rVV10 run on CoC2N2S2 (C2/m), at 2 GPa finished: largest atomic spin magnetic moment = 0.773 μB; vs experiment: CoC2N2S2 (C2/m) at ambient pressure: ordered moment 3.018 μB (for Co, 1.5 K, powder neutron diffraction)
PET-OMat-S (machine-learned potential) run on MoW2N6 (C222), at 1 GPa finished: cell volume per atom = 21 Å³/atom
r2SCAN+D3(BJ) run on AgAuN₄Te₂ (P-1, triclinic), -0.75% uniaxial strain along [010] finished: cell volume per atom = 26 Å³/atom
WC run on LaTa₂Ir₂ (I4/mmm, tetragonal) finished: ΔEf = -0.6 eV/atom
HSE06 run on orthorhombic NiGe (Pnma), -1% biaxial strain in the (001) plane finished: min. optical phonon freq. at Γ (imag. as negative) = 108.6 cm^-1
r2SCAN+rVV10 run on MnPt₅ (Cmmm, orthorhombic), +2% biaxial strain in the (010) plane finished: magnetic moment = 0.9 μ_B/atom
r2SCAN run on SbRuO3 (R3c) finished: D(E) averaged from about 0.4 eV below to about 0.4 eV above EF = 0.517 states/eV per atom, G_Hill = 41.94 GPa, Hill Young's modulus EH = 107.4 GPa, stiffness matrix element C11 = 226.4 GPa, stiffness matrix element C12 = 171.4 GPa, stiffness matrix element C13 = 56.31 GPa
r2SCAN run on ZnGeN₂ (R-3m, rhombohedral) finished: density = 7.264 g/cm3, average nearest-neighbour interatomic distance = 2.075 Å, lattice parameter along the a axis = 2.954 Å, cell parameter along the c axis = 15.07 Å, average of the 6 shortest interatomic distances from the Ge site = 2.029 Å